A15 Nb₃Ge (#223), -1.5% strain applied along the [110] axis by SevenNet-l3i5 (machine-learned potential) -> average volume per atom 17 Å3/atom [experiment: unstrained Nb3Ge (Pm-3n): volume = 17.25 Å³/atom (diffraction)]
Cs₂SnHgBr₆ (#148) by DFT-LDA -> average volume per atom 34 Å3/atom
CoMn (#166) by PET-OMat-S (machine-learned potential) -> average volume per atom 11 Å3/atom
NbSe₄ (#124) by MACE-MPA-0 (machine-learned potential) -> average volume per atom 23 Å3/atom
Li2SiS3 (Cmc21) by PET-OMAD-S+D3(BJ) (machine-learned potential) -> average volume per atom 18 Å3/atom
rhombohedral LaGaO₃ (#167), biaxial ε_∥ = +2.4%, (0001) plane by GGA-PBEsol -> average volume per atom 12 Å3/atom [experiment: unstrained LaGaO3 (R-3c): volume = 11.91 Å³/atom (diffraction)]
SrLa₂AlN (#123) by r2SCAN meta-GGA -> average volume per atom 27 Å3/atom
In₂HfN₃ (#164) by GGA-PBEsol -> average volume per atom 13 Å3/atom
TiNb₂Ni₂Ru (#139) by PET-OMat-S (machine-learned potential) -> average volume per atom 15 Å3/atom
Ag₂NiGeS₄ (#82) by GGA-PBEsol -> average volume per atom 20 Å3/atom
MoAuZn (#99) by r2SCAN meta-GGA -> average volume per atom 15 Å3/atom
AlBiO3 (C2/m), -1% biaxial strain in the (001) plane by HSE06 hybrid DFT -> average volume per atom 12 Å3/atom
Ta2CuAl (I4/mmm) by GGA-PBEsol -> average volume per atom 15 Å3/atom
IrPt3 (Pm-3m) by AM05 -> average volume per atom 15 Å3/atom
Na₂InI₃ (#71) by WC -> average volume per atom 36 Å3/atom
MoPt2-type WPt₂, pressure: 4 GPa by rev-vdW-DF2 -> average volume per atom 15 Å3/atom